[vdW-DF-C09] Pb₂O₃ (lead sesquioxide) (space group R3̄) (remark: doubtful: it relaxed to a cell whose proportions differ from the given one's by over 8%): theoretical electronic band gap = 0.64 eV
[SCAN+rVV10] ScTe (scandium monotelluride) (space group P6₃/mmc): cell volume per atom = 25.2 Å^3/atom [experimental value: volume 24.71 Å³/atom (293 K, diffraction)]
[LDA] Mo₃VSe₈ (space group Imm2): density of states within about 0.4 eV of the Fermi energy = 0.365 states/eV per atom
[r2SCAN] Ba₂UCdO₆ (space group Fm3̄m): cell volume per atom = 16.2 Å^3/atom
[SCAN+rVV10] Ir₄B (space group R3̄m) (remark: doubtful: it includes the strain energy of another functional's geometry): formation energy from the elements = 0.08 eV atom⁻¹
[BEEF-vdW] TiCo (space group Pm3̄m), -3.6% strain applied along the [111] axis (remark: doubtful): net magnetic moment μ = 0.44 μB/atom
[SCAN+rVV10] Pb₃GeO (space group Pm3̄m): formation energy from the elements = -0.18 eV atom⁻¹
[HSEsol+SOC] LaSn (space group Pm3̄m): cell volume per atom = 30.0 Å^3/atom
[MACE-MPA-0 (machine-learned potential)] ZnLuAlSeTe₃ (space group P1): minimum optical phonon frequency ω_min at the Γ point (imaginary modes negative) = 45.19 cm⁻¹
[SevenNet-0+D3(BJ) (machine-learned potential)] ordered Cs₀.₅K₀.₅ZnSb₀.₇₅P₀.₂₅ (space group Cm), +2.4% strain applied along the [001] axis: cell volume per atom = 31.0 Å^3/atom
[HSE06] Mn₂C (space group P6₃/mmc), in the Mn₂N lattice: theoretical electronic band gap = 0.00 eV
[MGGAC] In₂GaBNP₃ (space group P1), (010) biaxial strain, ε = -1%: theoretical minimum vertical band gap = 0.637 eV
[LDA] FeIr₄Si₂ (space group R3̄m): net magnetic moment μ = 0.47 μB/atom
[r2SCAN+D3(BJ)] HfSSe (space group C2/m): cell volume per atom = 23.7 Å^3/atom
[AM05] Ta₄MoRuC₂N₄ (space group Cm): density of states within about 0.4 eV of the Fermi energy = 0.429 states/eV per atom
[r2SCAN] Ti₃Al (trititanium aluminide) (space group P6₃/mmc), +2.4% biaxial strain parallel to (101̄0), zero out-of-plane strain: mean nearest-neighbour distance = 2.844 Å, shortest center-to-vertex distance in the Al coordination polyhedron = 2.878 Å, distance from Al to its farthest first-shell neighbor = 2.942 Å
[PBEsol] ZrTaMo₄ (space group Cmmm): cell volume per atom = 16.5 Å^3/atom
[SevenNet-0 (machine-learned potential)] La5YAs6 (space group C2/m): cell volume per atom = 28.7 Å^3/atom
[r2SCAN] Hf₂Ti₂PdCu (space group Cmmm), -3.6% biaxial strain parallel to (001), zero out-of-plane strain: mean nearest-neighbour distance = 2.710 Å, shortest center-to-vertex distance in the Cu coordination polyhedron = 2.697 Å, distance from Cu to its farthest first-shell neighbor = 3.000 Å
[rMS-RPBEl] Ti3NbAl8 (space group Cm): density of states within about 0.4 eV of the Fermi energy = 0.425 states/eV per atom
[vdW-DF2] HfW₂Se₈ (space group P3̄m1) (remark: doubtful): average electron effective mass = 0.77 m₀
[PBEsol] CaNi₃Si₂ (space group P6/mmm), (101̄0) biaxial strain, ε = +2%: cell volume per atom = 14.0 Å^3/atom
[MACE-MPA-0 (machine-learned potential)] Mg₃HfCo₈ (space group P3m1): elastic stiffness constant C44 = 53.88 GPa, polycrystalline Poisson's ratio ν (Hill average) = 0.313, longitudinal sound velocity vl (polycrystalline) = 5.365 km s⁻¹, transverse elastic wave velocity in the polycrystal = 2.801 km s⁻¹, Debye temperature from elastic constants = 393.4 K
[PBEsol] TaAg₈ (space group I4/mmm) (remark: without LO-TO splitting): highest Γ-point phonon frequency = 161 cm⁻¹
[HSE06] AgGaS2 (space group R-3m), +0.75% shear strain between [11-20] and [1-100] (remark: doubtful): directional harmonic mean hole mass ⟨1/mh*⟩⁻¹ = 0.558 m₀
[r2SCAN] WRh₂ (space group I4/mmm): formation energy from the elements = -0.16 eV atom⁻¹
[LDA] ScOI (scandium oxyiodide) (space group C2/m), (100) biaxial strain, ε = -3%: directional harmonic mean hole mass ⟨1/mh*⟩⁻¹ = 0.647 m₀
[PBEsol] Hf₃RhNi₂Al₃ (space group P6̄2m): bulk modulus = 160 GPa
[PBEsol] InGaSe2 (space group R-3m): cell volume per atom = 22.3 Å^3/atom
[PET-OMat-S (machine-learned potential)] Nd2S2Te (space group I4/mmm): elastic stiffness constant C11 = 64.42 GPa, elastic stiffness constant C12 = 36.80 GPa, elastic stiffness constant C13 = 18.25 GPa, elastic stiffness constant C33 = 73.10 GPa, elastic stiffness constant C44 = -24.15 GPa
[HSE06+D3(BJ)] ZrNbSnS6 (space group P-31c) (remark: doubtful: it includes the strain energy of another functional's geometry): formation energy from the elements = -1.11 eV atom⁻¹
[r2SCAN] Ta₈Li (space group I4/mmm): density = 15.16 g/cm³, mean nearest-neighbour distance = 2.834 Å, cell length a = 9.654 Å, lattice constant c = 3.419 Å, avg. NN distance at the Li site (14 neighbors) = 3.022 Å